SevenNet-0 (machine-learned potential) predicts that orthorhombic Hf2Ti2NbC2N3 [Imm2, No. 44] has a G_VRH of 130.2 GPa, a Young's modulus (Voigt–Reuss–Hill average) of 337.8 GPa, a largest normal-mode wavenumber at the simulation cell's Brillouin-zone center of 620.9 cm⁻¹, a ΔH_mix relative to Hf2Ti2NbN5 (Imm2) and Hf2Ti2NbC5 (Imm2) of -62.47 meV/atom, a Voigt-Reuss-Hill Poisson ratio ν_VRH of 0.297 and a longitudinal acoustic velocity (polycrystalline average) of 7.000 km/s. DFT (PBEsol) predicts that tetragonal ordered In0.8Al0.2As [I-4m2, No. 119] has a G_VRH of 28.17 GPa, a Young's modulus (Voigt–Reuss–Hill average) of 72.77 GPa, a C11 of 102.0 GPa, a C12 of 27.73 GPa, a C13 of 45.75 GPa and a C33 of 81.50 GPa. DFT (PBEsol) gives In4AsN3 [P-43m] a G_VRH of 36.28 GPa, a Young's modulus (Voigt–Reuss–Hill average) of 97.48 GPa, a C11 of 134.8 GPa, a C12 of 88.15 GPa, a C44 of 48.76 GPa and a Voigt-Reuss-Hill Poisson ratio ν_VRH of 0.343. As measured, Pd (Fm-3m) has a shear modulus of 46 GPa, a Young's modulus of 112 GPa (fcc, 298 K), a C11 of 227 GPa (single crystal), a C12 of 176.1 GPa (0 K, low-temperature limit), a C44 of 71.7 GPa (fcc, 298 K) and a Poisson's ratio of 0.39 (fcc, 298 K, annealed). SevenNet-0 (machine-learned potential) gives face-centered cubic Pd a G_VRH of 44.51 GPa, a Young's modulus (Voigt–Reuss–Hill average) of 122.5 GPa, a C11 of 192.3 GPa, a C12 of 150.1 GPa, a C44 of 72.93 GPa and a Voigt-Reuss-Hill Poisson ratio ν_VRH of 0.376. PET-OMat-S (machine-learned potential) gives MnFeTa2O8 [Cm] a G_VRH of 59.00 GPa, a Young's modulus (Voigt–Reuss–Hill average) of 157.5 GPa, a largest normal-mode wavenumber at the simulation cell's Brillouin-zone center of 871.9 cm⁻¹, a ΔH_mix relative to FeTaO4 (C2/m) and MnTaO4 (C2/m) of 4.457 meV/atom, a Voigt-Reuss-Hill Poisson ratio ν_VRH of 0.335 and a longitudinal acoustic velocity (polycrystalline average) of 6.141 km/s. PET-OMAD-S+D3(BJ) (machine-learned potential) predicts that monoclinic ordered Al0.25Ga0.75Te0.375Se0.375S0.25 [Pm, No. 6] has a G_VRH of 21.39 GPa, a Young's modulus (Voigt–Reuss–Hill average) of 53.90 GPa, a largest normal-mode wavenumber at the simulation cell's Brillouin-zone center of 403.8 cm⁻¹, a ΔH_mix relative to Ga8Te3Se3S2 (Pm) and Al8Te3Se3S2 (Pm) of 0.581 meV/atom and a Voigt-Reuss-Hill Poisson ratio ν_VRH of 0.260. PET-OMAD-S (machine-learned potential) gives orthorhombic ordered Hf0.5Ti0.5Si2 [Amm2, No. 38] a G_VRH of 94.18 GPa and a Young's modulus (Voigt–Reuss–Hill average) of 228.5 GPa. DFT (PBEsol) gives CdZnO2 [Cmmm] (remark: doubtful) a G_VRH of 20.99 GPa, a Young's modulus (Voigt–Reuss–Hill average) of 59.29 GPa, a Voigt-Reuss-Hill Poisson ratio ν_VRH of 0.412, a longitudinal acoustic velocity (polycrystalline average) of 4.829 km/s, a S-wave velocity of the polycrystalline material of 1.866 km/s and a Debye temperature from elastic wave velocities of 258.6 K. DFT (PBE) predicts that orthorhombic Na2AgSb [Cmcm, No. 63] has a G_VRH of 14.28 GPa, a Young's modulus (Voigt–Reuss–Hill average) of 35.87 GPa, a Voigt-Reuss-Hill Poisson ratio ν_VRH of 0.256, a longitudinal acoustic velocity (polycrystalline average) of 3.197 km/s, a S-wave velocity of the polycrystalline material of 1.831 km/s and a Debye temperature from elastic wave velocities of 202.2 K. PET-OMat-S (machine-learned potential) predicts that orthorhombic HfTiNbN3 [Imm2, No. 44] has a G_VRH of 124.6 GPa, a Young's modulus (Voigt–Reuss–Hill average) of 323.5 GPa, a Voigt-Reuss-Hill Poisson ratio ν_VRH of 0.298, a longitudinal acoustic velocity (polycrystalline average) of 6.857 km/s, a S-wave velocity of the polycrystalline material of 3.678 km/s and a Debye temperature from elastic wave velocities of 552.3 K. rigid-ion Morse (force field) predicts that orthorhombic MnNiTiO4 [Imma, No. 74] (remark: not the ground state) has a G_VRH of 71.85 GPa, a Young's modulus (Voigt–Reuss–Hill average) of 186.0 GPa, a largest normal-mode wavenumber at the simulation cell's Brillouin-zone center of 813.6 cm⁻¹, a ΔH_mix relative to Ni2TiO4 (Fd-3m) and Mn2TiO4 (Fd-3m) of 12.41 meV/atom, a Voigt-Reuss-Hill Poisson ratio ν_VRH of 0.294 and a longitudinal acoustic velocity (polycrystalline average) of 7.166 km/s. MACE-MPA-0 (machine-learned potential) gives monoclinic SnGeSi4O12 [C2, No. 5] a G_VRH of 32.19 GPa, a Young's modulus (Voigt–Reuss–Hill average) of 74.54 GPa, a largest normal-mode wavenumber at the simulation cell's Brillouin-zone center of 1077 cm⁻¹, a ΔH_mix relative to GeSi2O6 (C2) and SnSi2O6 (C2) of 3.904 meV/atom, a Voigt-Reuss-Hill Poisson ratio ν_VRH of 0.158 and a longitudinal acoustic velocity (polycrystalline average) of 4.970 km/s.